BiSbTeSe2 (R3m, No. 160) / r²SCAN0 / lattice constant a 4.169 Å / lattice constant c 30.523 Å [measured: a = 4.16, c = 29.41 Å (powder XRD of crushed crystals)]
orthorhombic LiGaSe2 / vdW-DF2 / lattice constant a 7.122 Å / lattice constant b 8.423 Å / lattice constant c 6.810 Å [measured: a = 6.832, b = 8.237, c = 6.535 Å (diffraction, on the paper's own axes)]
Sr2CuO2Cl2 (I4/mmm, No. 139) / revPBE (remark: it relaxed far from the starting structure) / lattice constant a 3.983 Å / lattice constant c 20.729 Å [measured: a = 3.97 Å]
C14 Laves phase NbFe2 / HSE06+D3 / lattice constant a 4.890 Å / lattice constant c 7.959 Å [measured: a = 4.82, c = 7.87 Å (MgZn2 type, inclusions in sintered Nd-Fe-B magnet)]
GdScS3 (Pnma, No. 62) / r²SCAN+rVV10 / lattice constant a 7.047 Å / lattice constant b 9.473 Å / lattice constant c 6.381 Å [measured: a = 7.036, b = 9.457, c = 6.383 Å (diffraction, on the paper's own axes)]
Li2B4O7 (I4_1cd, No. 110) / hybrid DFT (HSE06) / lattice constant a 9.466 Å / lattice constant c 10.751 Å [measured: a = 9.479, c = 10.29 Å (diffraction)]
Ti2GaN (P6_3/mmc, No. 194) / r²SCAN0 / lattice constant a 2.971 Å / lattice constant c 13.232 Å [measured: a = 3 Å]
elpasolite Cs2AgSbCl6 / revPBE+D3 / lattice constant a 10.762 Å [measured: a = 10.664 Å (single crystal, 213 K, single-crystal X-ray diffraction)]
YNiAl2 (Cmcm, No. 63) / DFT (PBE) / lattice constant a 4.051 Å / lattice constant b 10.292 Å / lattice constant c 6.879 Å
Nd10OSe14 (I4_1/acd, No. 142) / DFT (r2SCAN) / lattice constant a 15.727 Å / lattice constant c 20.797 Å [measured: a = 15.598, c = 20.629 Å (293 K, diffraction)]
ReCl3 (R-3m, No. 166) / PBE+D3 / lattice constant a 10.227 Å / lattice constant c 20.533 Å [measured: a = 10.33, c = 20.36 Å (single crystal, high-temperature form, hexagonal axes, X-ray diffraction)]
YNi2B2C (I4/mmm, No. 139) / BEEF-vdW / lattice constant a 3.556 Å / lattice constant c 10.427 Å [measured: a = 3.529, c = 10.538 Å (300 K)]
Ti3AlC2 (P63/mmc) / r²SCAN0 / lattice constant a 3.051 Å / lattice constant c 18.505 Å [measured: a = 3.075, c = 18.578 Å (312 MAX phase)]
RbSc(SeO3)2 (P6_3mc, No. 186) / r²SCAN+D3 / lattice constant a 5.613 Å / lattice constant c 11.945 Å [measured: a = 5.593, c = 12.233 Å (298 K, diffraction)]
CaZn2 (Imma) / revPBE+D3 / lattice constant a 4.496 Å / lattice constant b 7.176 Å / lattice constant c 7.357 Å [measured: a = 4.591, b = 7.337, c = 7.667 Å (on the paper's own axes)]
Tl2Te (C2/c, No. 15) / DFT (PBEsol) / lattice constant a 15.637 Å / lattice constant b 8.886 Å / lattice constant c 30.921 Å / cell angle β 100.35 degrees
zinc-blende BeS (F-43m) / revTPSS / lattice constant a 4.876 Å [measured: a = 4.85 Å (zincblende, 298 K)]
K2CuIn3Se6 (C2/c, No. 15) / LAK / lattice constant a 11.727 Å / lattice constant b 11.741 Å / lattice constant c 21.415 Å / cell angle β 97.98 degrees
Co2Si (Pnma, No. 62) / revPBE / lattice constant a 4.918 Å / lattice constant b 3.733 Å / lattice constant c 7.070 Å [measured: a = 4.906, b = 3.729, c = 7.09 Å (powder, Guinier X-ray diffraction, on the paper's own axes)]
elpasolite Cs2AgInCl6 / hybrid DFT (HSE06) / lattice constant a 10.606 Å [measured: a = 10.481 Å (cubic double perovskite (elpasolite), powder XRD)]
NaYTe4O10 (P4_2/nbc, No. 133) / BEEF-vdW / lattice constant a 9.110 Å / lattice constant c 13.747 Å [measured: a = 8.934, c = 13.485 Å (298 K, diffraction)]
antifluorite K2Se / r²SCANh / lattice constant a 7.679 Å [measured: a = 7.692 Å (antifluorite)]
CdSb (Pbca) / PBE+D3 / lattice constant a 6.471 Å / lattice constant b 8.291 Å / lattice constant c 8.545 Å [measured: a = 6.471, b = 8.253, c = 8.526 Å (quoted from Almin, on the paper's own axes)]
CdIn2S4 (Fd-3m, No. 227) / revTPSS / lattice constant a 10.934 Å [measured: a = 10.797 Å]
NbPt3 (P2_1/m, No. 11) / PBE+D3 / lattice constant a 4.877 Å / lattice constant b 5.546 Å / lattice constant c 9.297 Å / cell angle β 100.69 degrees [measured: b = 5.537 Å (on the paper's own axes)]
B2 RuAl (Pm-3m) / HSEsol / lattice constant a 2.955 Å [measured: a = 2.992 Å (quoted from Fleischer et al.)]
TmPt3 (Pm-3m) / DFT (r2SCAN) / lattice constant a 4.058 Å [measured: a = 4.042 Å (ordered Cu3Au type)]
Rb3Nb2AsSe11 (Cc, No. 9) / revPBE+D3 / lattice constant a 14.905 Å / lattice constant b 13.031 Å / lattice constant c 9.896 Å / cell angle β 99.36 degrees
Ba6Al4(B6O13)(B6O14)(BO3)2 (P-1, No. 2) / revPBE+D3 / lattice constant a 7.061 Å / lattice constant b 13.944 Å / lattice constant c 14.823 Å / cell angle α 86.56 degrees / cell angle β 88.95 degrees / cell angle γ 83.31 degrees
LiAlSi2O6 (C2/c, No. 15) / revPBE / lattice constant a 9.708 Å / lattice constant b 8.544 Å / lattice constant c 5.307 Å / cell angle β 110.77 degrees [measured: a = 5.22, b = 8.395, c = 9.099 Å (monoclinic pyroxene (alpha-spodumene), single crystal, 294 K, I2/a setting, single-crystal X-ray diffraction, on the paper's own axes)]
α-Ta5Si3 (I4/mcm) / hybrid DFT (HSE06) / lattice constant a 6.512 Å / lattice constant c 11.886 Å [measured: a = 6.517, c = 11.873 Å (diffraction)]
inverse Heusler Fe2CoGa / optB86b-vdW / lattice constant a 5.679 Å